Simulation summary

Compound	Space group	Case	expt.	Functional	Remark	Formation energy [eV per atom]
lithium metaarsenite	P4mm, No. 99	-	-	MACE-MPA-0+D3(BJ) (machine-learned potential)	doubtful: it relaxed to a cell whose proportions differ from the given one's by over 8%	-1.53
Nb2AsP	Imm2, No. 44	-	-	PET-OMAD-S (machine-learned potential)	-	-0.92
SnGeO2	Cm, No. 8	-	-	SevenNet-l3i5 (machine-learned potential)	doubtful: it includes the strain energy of another functional's geometry	-1.06
GaSc2In2N5	R3m, No. 160	-	-	PET-OMAD-S+D3(BJ) (machine-learned potential)	-	-0.89
TaMoTe4	P-6m2, No. 187	-	-	rev-vdW-DF2	-	-0.28
YCo2Si2	I4/mmm, No. 139	-	-	vdW-DF2	doubtful: it includes the strain energy of another functional's geometry	-0.56
Rb2Co3CrF12	C2/m, No. 12	-	-	PBE+U	-	-2.69
HfWO4	Pc	-	-	PW91	doubtful: it includes the strain energy of another functional's geometry	-2.62
Hf3S4Se2	P-3m1, No. 164	-	-	PBE+D3(BJ)	-	-1.57
Zr2SeTe3	P3m1	-	-	DFT-LDA	doubtful: it includes the strain energy of another functional's geometry	-0.86
gupeiite (triiron silicide)	-	-	formation enthalpy -93.8 kJ/mol, or -0.243 eV/atom (298 K)	GGA-PBE	-	-0.32
WMoO6	P4mm	-	-	GGA-PBE	-	-2.03
B2NP	R3m, No. 160	-	-	DFT-LDA	doubtful: it includes the strain energy of another functional's geometry	-0.45
B2Al3P2As3	Imm2, No. 44	-	-	GGA-PBEsol	-	-0.14
B4N3P	Pmm2, No. 25	-	-	GGA-PBEsol	-	-0.75
B1 gallium monoarsenide	-	-	GaAs (F-43m): formation enthalpy -17 kcal/mol (298 K)	PET-OMat-S (machine-learned potential)	-	0.00
Bi2PbSnO6	R-3, No. 148	-	-	GGA-PBEsol	-	-1.34
rock-salt carborundum	-	-	SiC (F-43m): formation enthalpy -73.1 kJ/mol (give or take 0.033, at 298 K)	PBE+D3	-	0.43
Ga2AlAs2Sb	Cm	-	-	GGA-PBEsol	doubtful: it includes the strain energy of another functional's geometry	-0.24
Pb4ZnS4Se	Cm, No. 8	-	-	GGA-PBEsol	-	-0.52
SrCaScReO6	F-43m	-	-	MACE-MPA-0 (machine-learned potential)	-	-2.76
zirconium(IV) silicate	F-43m, No. 216	-	ZrSiO4 (zircon, I41/amd): formation enthalpy -2033.4 kJ/mol	GGA-PBE	-	-3.01
Na5Mn6O12	P1	-	-	PBE+U	-	-2.01
SnSi4Ge5	R3m	-	-	GGA-PBEsol	-	0.05
GdAu2Ga2	P4/nmm	-	-	PBE+U	-	-0.61
Mo2WN3	P-6m2, No. 187	-	-	GGA-PBEsol	-	-0.46
Zr3HfO8	P-4m2	-	-	SevenNet-0+D3(BJ) (machine-learned potential)	-	-3.46
delta′-NbN	P63/mmc	-	NbN (phase not stated): formation enthalpy -1.28 eV/atom (298 K)	GGA-PBEsol	-	-1.36
In2Mn2Ga2O9	Pbam, No. 55	-	-	PBE+U	-	-1.89
Cd6SeTe5	Cmmm	-	-	DFT-LDA	doubtful: it includes the strain energy of another functional's geometry	-0.23
Bi2InSb3Se9	-	free-standing 2D crystal	-	r2SCAN+rVV10	doubtful: it includes the strain energy of another functional's geometry	-0.34
Pb6C5Ge	Cm, No. 8	-	-	revTPSS	doubtful: it includes the strain energy of another functional's geometry	1.32